DFT results

Zn2TiO4 (P4322) / HSE06 hybrid DFT (remark: without LO-TO splitting) / highest phonon wavenumber at q = 0 (without LO–TO splitting): 728 cm-1; vs experiment: Zn2TiO4 (alloy, Fd-3m): highest zone-centre phonon = 721 cm⁻¹ (295 K, polarized Raman)
ordered Cd0.2Zn0.8O (Cmc21, no. 36) / r2SCAN meta-GGA (remark: without LO-TO splitting) / highest phonon wavenumber at q = 0 (without LO–TO splitting): 550 cm-1
TiGe7O16 (Immm, no. 71) / HSE06 hybrid DFT (remark: without LO-TO splitting) / highest phonon wavenumber at q = 0 (without LO–TO splitting): 870 cm-1
ScV2O6 (Cm) / r2SCAN+U (remark: without LO-TO splitting) / highest phonon wavenumber at q = 0 (without LO–TO splitting): 976 cm-1
KBaCoF6 (F-43m, no. 216) / r2SCAN+U (remark: without LO-TO splitting) / highest phonon wavenumber at q = 0 (without LO–TO splitting): 585 cm-1
CaNb2O4 (Pbcm, no. 57) / PBE0 (remark: without LO-TO splitting) / highest phonon wavenumber at q = 0 (without LO–TO splitting): 729 cm-1
ZnAlPS (R3m) / HSEsol (remark: without LO-TO splitting) / highest phonon wavenumber at q = 0 (without LO–TO splitting): 467 cm-1
Na4SnSe4 (P-421c, no. 114) / r2SCAN+rVV10 (remark: without LO-TO splitting) / highest phonon wavenumber at q = 0 (without LO–TO splitting): 245 cm-1
SrZr5O11 (P21/c, no. 14) / r2SCANh (remark: without LO-TO splitting) / highest phonon wavenumber at q = 0 (without LO–TO splitting): 807 cm-1
Y3CoO6 (Cmc21, no. 36) / r2SCAN meta-GGA (remark: without LO-TO splitting) / highest phonon wavenumber at q = 0 (without LO–TO splitting): 649 cm-1
Na4Cu3FeO8 (R-3m) / r2SCAN+U (remark: without LO-TO splitting) / highest phonon wavenumber at q = 0 (without LO–TO splitting): 568 cm-1
RbCuO2 (Cmcm, no. 63) / r2SCAN meta-GGA (remark: without LO-TO splitting) / highest phonon wavenumber at q = 0 (without LO–TO splitting): 671 cm-1